Calculated properties

Crystal & Space group & System & Functional & Result & lab value \\
\hline
PtNi$_{3}$Si$_{4}$ & Pm & - & DFT-PBE & V/N 13 Å3/atom & - \\
RuAl$_{2}$ & I4/mmm & ε_[100] = +1%, uniaxial & DFT-PBEsol & E$_{strain}$ 0.908 meV atom⁻¹; uniaxial stress σ (positive in tension) 2.316 GPa & - \\
Fe$_{2}$PtPdNi$_{4}$ & Pmmm & - & DFT-PBEsol & V/N 12 Å3/atom & - \\
CdZn$_{2}$Te$_{3}$ & I$\bar{4}$m2 & sheared by +1.5% between the [001] and [110] axes & DFT-PBEsol & E$_{strain}$ 0.560 meV atom⁻¹; tangential stress 0.398 GPa & - \\
GaAl2As3 & Imm2 & -1.2% uniaxial strain along [100] & DFT (LDA) & directional harmonic mean hole mass ⟨1/m$_{h}$*⟩⁻¹ 0.187 m_0; E$_{strain}$ 1.167 meV atom⁻¹; uniaxial stress σ (positive in tension) -1.390 GPa & - \\
Co$_{6}$TaGeSi & P$\bar{6}$ & - & DFT-PBEsol & density ρ 10.25 g/cc; ⟨d$_{NN}$⟩ 2.379 Å; unit-cell edge length a 6.706 Å; unit-cell edge length c 2.643 Å; mean distance between the Co site and its first-shell neighbors 2.529 Å & - \\
CrSBr (chromium thiobromide) & Pmmn & at 2 GPa & HSEsol & largest on-site spin moment 3.084 μB & CrSBr (orthorhombic FeOCl-type, Pmmn) at ambient pressure: ordered moment 3.09 μB (for Cr, 1.8 K, neutron powder diffraction) \\
In3GaSe3S & P3m1 & - & PBE0@PBE & calculated direct band gap 1.721 eV & - \\
KAlMo2O8 & P-3m1 & at 1.5 GPa & DFT-PBEsol & volumetric strain -4.021 % & - \\
51R-carborundum & - & +1.5% (0001) biaxial strain, out-of-plane dimension fixed & EDIP (force field) & E$_{strain}$ 8.165 meV atom⁻¹; mean biaxial stress (tension positive) 8.251 GPa & - \\
ZnIn$_{2}$Se$_{4}$ (zinc indium selenide) & Ama2 & - & SevenNet-0+D3(BJ) (machine-learned potential) & polycrystalline transverse sound velocity 1.639 km/s; Θ$_{D}$ (elastic) 182.7 K & - \\
WHfS$_{3}$Te & P$\bar{6}$m2 & - & optB88-vdW & N(E) within ~0.4 eV of E$_{F}$ 0.312 states/eV per atom & - \\
LaMn2Si2 & I4/mmm & - & RPBE & N(E) within ~0.2 eV of E$_{F}$ 0.643 states/eV per atom; spin polarisation near the Fermi level -25.13 %; largest on-site spin moment 2.017 μB & ordered moment 2.74 μB (for Mn, 4.2 K, neutron powder diffraction) \\
Mo2Re2S5Se3 & Pm & -0.8% uniaxial strain along [010] & PBE+D3(BJ) & N(E) within ~0.4 eV of E$_{F}$ 0.409 states/eV per atom; E$_{strain}$ 0.559 meV atom⁻¹; uniaxial stress σ (positive in tension) -1.348 GPa & - \\
SrCaTi$_{2}$O$_{6}$ & Cmcm & (001) biaxial strain, ε = -1% & DFT-PBE & V/N 12 Å3/atom & - \\
NaAlGe & F$\bar{4}$3m & - & HSE06+D3(BJ) & calculated bandgap 0.8 eV & - \\